Crystal & Symmetry & System & Functional & Energy above the Pourbaix hull at pH = 7 and E = 1.23 V [eV/atom] & Fraction of non-O, non-H atoms dissolved or released as gas at pH 7 and 1.23 V [%] & Volume of oxygen-bearing solid decomposition products relative to the original volume at 1.23 V and pH 7 \\
\hline
lanthanum iodide LaI2 & #139 & pH: 7 & a Pourbaix diagram (r2SCAN+rVV10, with tabulated energies of ions and oxides) & 2.27 & 100 & 0.0 \\